In$_{2}$Al$_{5}$Sb$_{4}$As$_{3}$ (space group R3m, rhombohedral), pressure: 2 GPa | r²SCAN+D4 | volume 27.0 Å³/atom
Y$_{2}$Rh$_{3}$Cu (space group R-3m, rhombohedral) | HSE06 | density of states within about 0.2 eV of the Fermi level 0.588 states/eV per atom
ordered Mg$_{1.5}$Zn$_{0.5}$Au (space group P4/mmm, tetragonal) | PBEsol | formation energy -0.43 eV/atom
Ti$_{2}$Zn$_{3}$Ga (space group Pmm2, orthorhombic) | vdW-DF3-opt2 (remark: doubtful: it includes the strain energy of another functional's geometry) | formation energy -0.29 eV/atom
VNi (space group Cmmm, orthorhombic) | vdW-DF2 (remark: without LO-TO splitting) | highest zone-center phonon 264 cm-1
RuAl$_{2}$ (space group Fddd, orthorhombic) | HSE06 | theoretical band gap 0.61 eV [lab value: band gap = 0.3 eV (polycrystal, 95% dense, Arrhenius fit of resistivity above 500 K)]
Mg$_{2}$AuAg (space group P4/mmm, tetragonal) | PBEsol | transverse speed of sound in a polycrystal 1.966 km/s | elastic Debye temperature 253.0 K
BeHg2ZnS4 (space group P3m1) | CAM-B3LYP | theoretical band gap 4.00 eV
Hf3Al5B (space group R32) | PBEsol | volume 16.1 Å³/atom
Pb$_{3}$CdSSe$_{3}$ (space group Imm2, orthorhombic), (001) biaxial strain, ε = -1% | r²SCAN+rVV10 | volume 26.5 Å³/atom
Al$_{2}$BAs$_{3}$ (space group P3m1, trigonal), ε_[0001] = +0.5%, uniaxial | MS2 | energy relative to the unstrained cell 0.305 meV/atom | uniaxial stress, positive in tension 0.936 GPa
Rb$_{2}$BaMgSb$_{2}$ (space group P-4m2, tetragonal) | r2SCAN (remark: without LO-TO splitting) | highest zone-center phonon 166 cm-1